{"compound": "AuSi4As2", "space_group": "#12", "method": "PET-OMat-S (machine-learned potential)", "E_f [eV per atom]": 0.16}
{"compound": "Pd6AuAl2", "space_group": "Fmmm", "method": "DFT-HSE06", "E_f [eV per atom]": -0.70}
{"compound": "PF3", "space_group": "#40", "system": "-0.75% biaxial strain in the (100) plane", "method": "r2SCAN+D4", "remark": "doubtful", "hole eff. mass (directional harmonic avg.) [m_0]": 5.029}
{"compound": "ordered Mg2Zn0.5Hg0.5As2", "space_group": "#156", "system": "-1.5% uniaxial strain along [0001]", "method": "DFT-PBEsol", "volume per atom [A^3/atom]": 20.5}
{"compound": "NbMnNi2", "space_group": "#139", "system": "on the lattice of MoMnNi2", "method": "MACE-MPA-0 (machine-learned potential)", "elastic constant C44 [GPa]": 132.5, "Voigt-Reuss-Hill Poisson ratio ν_VRH": 0.306, "polycrystalline longitudinal sound velocity [km/s]": 6.077, "polycrystalline shear wave velocity [km/s]": 3.212, "Θ_D (elastic) [K]": 463.7}
{"compound": "Zr4AgC2Bi", "space_group": "#187", "method": "DFT (LDA)", "density of states within about 0.2 eV of the Fermi energy [states/eV per atom]": 0.607}
{"compound": "ordered GaTe0.375Se0.625", "space_group": "#156", "system": "+4.5% biaxial strain in the (0001) plane", "method": "GLLB-SC", "computed smallest valence-to-conduction band gap at the same k-point [eV]": 0.191}
{"compound": "Ti2Sn", "space_group": "#194", "method": "PET-MAD-S 1.6 (machine-learned potential)", "volume per atom [A^3/atom]": 18.2, "observed": "volume 17.81 Å³/atom (diffraction)"}